WMoSi4, (010) film, about 8 Å thick ({001} on the underlying tetragonal axes), with Al for the outermost Si
functional: PBE
vacuum work function: 3.28 eV

TaAl₃, (100)-cut slab, approximately 8 Å thick, with Ga on the outermost Al sites
functional: PBEsol
vacuum work function: 4.32 eV

fcc Cu (001), thickness t = 14.5 Å
functional: PBE+D3(BJ)
vacuum work function: 4.63 eV
experiment: work function 4.59 eV (fcc, single crystal, (001) face)

rock-salt TiC in Fm-3m, (001) surface, 6.5 Å film
functional: PBE
vacuum work function: 4.46 eV
experiment: work function 3.8 eV ((001) face, experiment quoted from Oshima et al.)

ZrVAs₂Cl₂ in Pm, No. 6, nanosheet, 2 layers thick
functional: LDA
remark: doubtful
vacuum work function: 5.19 eV

FeNi₃ZnAl₃ (110) in P4mm, No. 99, thickness t = 6.2 Å
functional: PBE
vacuum work function: 4.68 eV

LiCoAs in P4/nmm, (001) surface, 18.2 Å film
functional: r2SCAN
vacuum work function: 2.92 eV

alpha-Zr (112̄0), thickness t = 6.5 Å
functional: r2SCAN
vacuum work function: 3.02 eV
experiment: Zr (P63/mmc): work function 4.05 eV (thermionic)